Calculated properties

Crystal, Symmetry, System, experiment, Method, E_vac − E_F [eV]
orthorhombic Al2In3Pt2(010) surface, Immm, -, -, DFT-r2SCAN, 4.17
tetragonal FeSi2(101) surface, P4/mmm, -, "FeSi2 (Cmce): work function 4.7 eV (film, ultraviolet photoelectron spectroscopy)", DFT-r2SCAN, 4.59
perovskite FeSrO3(211) surface, -, -, -, DFT-r2SCAN, 5.27
NiPd4, P-3m1, (01-12) surface, -, DFT-r2SCAN, 5.02
Mn2Ir, I4/mmm, (102) surface, -, DFT-r2SCAN, 4.51
ZrWN2, Pnma, (103) surface, -, DFT-r2SCAN, 3.87
orthorhombic NiNbGe(210) surface, Pnma, spin polarisation off, -, DFT-r2SCAN, 4.58
orthorhombic Sn2V(010) surface, Fddd, -, -, DFT-PBEsol, 4.28